First-principles data

Formula & Space group & System & Method & Remark & Valence band maximum below the vacuum level [eV] & observed \\
\hline
Cd$_{3}$MgO$_{6}$Zn$_{2}$ & P31m, No. 157 & (10$\bar{1}$0) face, t$_{film}$ = 10.1 Å & r2SCAN+D4 & - & 5.94 & - \\
MgZnO2 & R-3m & (10-10) surface, 4.4 Å film & DFT-LDA & - & 3.98 & - \\
NaTaO3 & R3c & (11-20) surface, 8.2 Å film & r²SCAN & - & 6.83 & - \\
GaInS$_{2}$ & P$\bar{3}$m1, No. 164 & atomically thin sheet, 3-layer slab & PBEsol+D3(BJ) & doubtful & 6.02 & - \\
CaCdI4 & P2/m & sheet, 3 layers & PBE+D3(BJ) & - & 6.46 & - \\
vacancy-ordered double perovskite Cs$_{2}$I$_{6}$Sn & - & (111) face, t$_{film}$ = 20.0 Å & PBEsol+D3 & - & 5.53 & Cs2I6Sn (Fm-3m): ionisation energy 5.94 eV (powder, 300 K, UPS) \\
AlAsGa$_{2}$P$_{2}$ & P3m1, No. 156 & (11$\bar{2}$0) face, t$_{film}$ = 4.0 Å & SCAN & - & 5.86 & - \\
Cd2Zn3S3Se2 & R3m & (11-20) surface, 5.9 Å film & GGA-PBEsol & - & 5.95 & - \\